We ran PBEsol on wurtzite InSb in P63mc and found that its cell parameter a is 4.600 Å, its cell parameter along the c axis is 7.568 Å, its density is 5.666 g/cm³ and its mean NN distance is 2.822 Å. In the lab, InSb (P63mc) shows a = 4.571, c = 7.522 Å (nanostructure, X-ray diffraction). In the lab, InSb (cubic, F-43m) shows a density of 5.78 g/cm³.